At the rigid-ion Morse (force field) level, zirconium germanate in Cmmm, No. 65 (under biaxial strain of -3% in the (001) plane) shows an atomic volume of 11 Å3/atom. When unstrained ZrGeO4 (I41/a) is measured, the volume is 10.41 Å³/atom (diffraction). At the DFT-PBEsol level, NaAgGa2S4 in I-4, No. 82 shows a formation energy from the elements of -0.7 eV per atom. According to WC, Pb3CdS4 in R-3m, No. 166 (remark: doubtful) has a CBM effective mass of 0.17 m_0. At the DFT-r2SCAN level, Mg4BeCdTe6 in Cm, No. 8 shows an atomic volume of 32 Å3/atom. At the CHGNet 0.3.0 (machine-learned potential) level, TiSe in P-6m2 shows a min. optical phonon freq. at Γ (imag. as negative) of 182.4 cm-1. According to DFT-HSE06, Pt5Ga in P-62m, No. 189 has a bulk modulus B of 244 GPa. At the DFT-PBEsol level, Ge2Si in P-3m1, No. 164 (under biaxial strain of +0.75% in the (0001) plane) shows a theoretical minimum direct energy gap of 0.294 eV. According to rVV10, rucklidgeite (PbBi2Te4) in R-3m, No. 166 has an atomic volume of 36 Å3/atom. At the DFT-PBEsol level, Ti6O in P-31m, No. 162 (uniaxial strain ε = +1% along [11-20]) shows a density of electronic states g(E) within roughly 0.2 eV on either side of the Fermi level of 0.758 states/eV per atom, a strain energy Es of 0.720 meV atom⁻¹ and a uniaxial stress (tension positive) of 1.578 GPa. At the DFT-r2SCAN level, CdMn2ZrO6 in R3, No. 146 shows a min. optical phonon freq. at Γ (imag. as negative) of 120.4 cm-1. At the DFT-PBEsol level, Hf2ZrN in Cmmm, No. 65 shows an atomic volume of 17 Å3/atom. According to DFT-PBEsol, YHfPdCu in F-43m, No. 216 (remark: without LO-TO splitting) has a maximum zone-center phonon frequency (no LO-TO splitting) of 178 cm-1.